DFT-PBEsol run on BaCaGa (P4/nmm), (101) surface, 4.3 Å film finished: surface energy per unit area = 0.53 J m⁻²
HSE12s run on Hf5ZrN6 (R32), neutral N interstitial, 48-atom cell finished: density of states N(E) averaged over approximately E_F ± 0.4 eV = 0.195 states/eV per atom
HISS run on NaAlSe2 (I4/mcm, #140), (100)-oriented surface, 3.8 Å film finished: E_vac − E_CBM = 2.76 eV
DFT-HSE06 run on BaSI (C2/m, #12), (010)-oriented surface, 12.7 Å film finished: IP = 5.15 eV
DFT-HSE06 run on MgHgTe2 (C2/c), As substituting for Te, 1 in 16 (remark: doubtful: the cells may differ in a second way, such as a distortion that only some of them made, so their differences needn't come from the stated change) finished: computed largest energy gap near the Fermi level = 1.523 eV
DFT-HSE06 run on low-temperature orthorhombic La2NiO4 finished: computed largest energy gap near the Fermi level = 2.085 eV, computed ε(lowest unoccupied) − ε(highest occupied) = 2.085 eV, largest local spin magnetic moment μ_spin = 1.723 μB [experiment: band gap 4.0 eV (charge-transfer gap from optical and X-ray absorption spectra), ordered moment 1.7 μB (for Ni, roughly, by neutron diffraction)]
MACE-MPA-0 (machine-learned potential) run on Nb4BSi (P4/mcc, #124) finished: lowest Γ-point phonon frequency excluding acoustic modes (imaginary reported as negative) = -80.98 cm-1
HSE12s run on NpOSe (P4/nmm, #129), Cl_{Se}, 1 in 8 finished: cell spin magnetic moment = 25 μB, largest local spin magnetic moment μ_spin = 3.053 μB
r2SCAN+rVV10 run on BaHfAs2 (C2/m, #12) finished: atomic volume = 26.2 Å^3/atom
r2SCAN+rVV10 run on HfZrS3Se (C2/m, #12), isolated sheet, 2 layers finished: IP = 6.35 eV
DFT-PBEsol run on SrAlSi2 (P-3m1), neutral Sr vacancy, 32-atom cell, from the pure elements finished: energy of formation = 3.22 eV
DFT-PBEsol run on BaSrMgAs2 (Cmc21) finished: lowest Γ-point phonon frequency excluding acoustic modes (imaginary reported as negative) = 62.67 cm-1
DFT-r2SCAN run on WRuCu2Al6 (Amm2, #38), neutral W_{Cu} (14-fold site), 30-atom cell, from the pure elements finished: energy of formation = 0.33 eV
DFT-r2SCAN run on HfZrNi3 (Cmc2_1, #36) finished: density of states N(E) averaged over approximately E_F ± 0.4 eV = 0.910 states/eV per atom, E_mix (ref. Zr2Ni3 and Hf2Ni3, both Cmce) = 1.094 meV per atom
DD-PBE0 run on Cd3HgZn2Te6 (P1, #1) finished: computed largest energy gap near the Fermi level = 0.845 eV, computed ε(lowest unoccupied) − ε(highest occupied) = 0.845 eV
GAM run on Ca2PtPd3Ga4 (C222, #21), Zn_{Ga} (site 2 of 3), 1 in 12 (remark: doubtful: it includes the strain energy of another functional's geometry) finished: ΔE_sub = 0.47 eV
PBEsol+D3(BJ) run on Sr3Ca2Al5Sn (P-6m2, #187), neutral H_{i}, 33-atom cell, from the pure elements (remark: doubtful: it includes the strain energy of another functional's geometry) finished: energy of formation = -0.43 eV
DFT-r2SCAN run on A15 Nb3Ir, Al_{Nb}, 1 in 24 finished: lattice parameter a = 5.137 Å, ⟨d⟩ from the doped site to its 14 NNs = 2.971 Å, relative variation of the volume per atom = -0.617 %
SOGGA run on CoRuPt2Ni6Al6 (Imm2) finished: density of states N(E) averaged over approximately E_F ± 0.4 eV = 0.653 states/eV per atom, E_mix (ref. CoPtNi3Al3 and RuPtNi3Al3, both Amm2) = 1.223 meV per atom
TASK run on SrCu2Se2 (P-3m1, #164), (11-20)-oriented surface, 8.2 Å film finished: E_vac − E_CBM = 1.38 eV
rMS-RPBEl run on Sc6AlN7 (I4/mmm, #139), C_{N} (site 2 of 4), 14.3% C finished: computed ε(lowest unoccupied) − ε(highest occupied) = 0.000 eV
HSEsol run on CaZn3Al (I4mm, #107), (100)-oriented surface, 8.3 Å film (remark: doubtful: it includes the strain energy of another functional's geometry) finished: surface energy per unit area = 1.05 J m⁻²
r2SCAN+rVV10 run on CoTe (P4/nmm), Ga substituting for Co, 1 in 16 finished: density of states N(E) averaged over approximately E_F ± 0.4 eV = 0.852 states/eV per atom
DFT-HSE06 run on InGa4AlSb6 (Cm, #8) finished: lattice parameter a = 7.581 Å, unit cell dimension b = 13.13 Å, c-axis length = 7.212 Å, density ρ = 5.324 g/cm³, mean NN distance = 2.671 Å, β angle of the conventional unit cell = 90.01 degrees